First-principles data

L12 FePd3 [Pm-3m], at 2.5 GPa by WC → net magnetization 1.06 Bohr magnetons per atom; vs lab value: FePd3 (Cu3Au type, Pm-3m) at ambient pressure: saturation moment per atom = 1.1 μB (polycrystal, atomically ordered, extrapolated to 0 K, magnetisation)
Cs2Te3 [Cmc21], -2% uniaxial strain along [100] by DFT-r2SCAN → reciprocal of the direction-averaged inverse hole effective mass 1.188 m_e, energy relative to the unstrained structure 1.060 meV/atom, applied uniaxial stress (σ > 0 for tension) -0.345 GPa
TiRhCu2 [I4/mmm], ε_[100] = -1.5%, uniaxial by DFT-r2SCAN → calculated E_g 0.00 eV
Mn2HgS2Te [Imm2] by DFT-PBEsol (remark: not the ground state) → G_VRH 13.68 GPa, Hill Young's modulus E_H 37.61 GPa, largest atomic spin magnetic moment 4.244 μB, Hill-averaged Poisson ratio 0.375, longitudinal sound velocity v_l (polycrystalline) 3.498 km/s, polycrystalline transverse sound velocity 1.566 km/s
zinc-blende magnesium telluride by DFT-PBEsol (remark: without LO-TO splitting) → highest optical phonon frequency at Γ 238 cm-1; vs lab value: MgTe (phase not stated): zone-centre TO phonon = 235 cm⁻¹ (300 K, Raman spectroscopy)
CdSnSTe [P1] by DFT-PBEsol → crystal density 6.477 g/cc, average nearest-neighbor distance 2.821 angstrom, cell parameter a 8.226 angstrom, b-axis length 8.227 angstrom, lattice constant c 8.249 angstrom
V2Co4PtGeSi4 [I4mm], at p = 5 GPa by DFT-r2SCAN → ΔV/V -2.137 %
Pb4SnS3Se2 [I4/mmm], at p = 4 GPa by r²SCAN+SOC → V/N 25.5 Å3/atom
Zr6B3N2 [C2/m] by MACE-MPA-0 (machine-learned potential) → formation enthalpy -0.95 eV per atom
Pd3CuO [Pm-3m] by WC → V/N 13.6 Å3/atom
Hf3Co3GeSi2 [P-6] by PET-OMat-S (machine-learned potential) → formation enthalpy -0.74 eV per atom
Ni2AuCuIn8 [P422], +2.25% shear strain between [001] and [110] by DFT-r2SCAN → density of electronic states g(E) within roughly 0.4 eV on either side of the Fermi level 0.406 states/eV per atom, energy relative to the unstrained structure 0.375 meV/atom, shear stress σ_s 0.272 GPa
alpha-PbO2-type SnO2 [Pbcn] by DFT-PBEsol → calculated smallest direct gap 1.219 eV; vs lab value: SnO2 (Pbcn): band gap = 3.74 eV (film, optical transmission)
In3AsSb2 [Cm] by DFT-PBEsol → cell parameter a 6.536 angstrom, b-axis length 5.693 angstrom, lattice constant c 8.399 angstrom, crystal density 7.274 g/cc, average nearest-neighbor distance 2.887 angstrom, cell angle beta (conventional cell) 104.4 degrees
Li2Ba2BiSb [Imma], +2% (001) biaxial strain, out-of-plane dimension fixed by DFT (LDA) → calculated E_g 0.51 eV
Sn2BiSbSe5 [Cmc2_1] by DFT-PBEsol → V/N 28.2 Å3/atom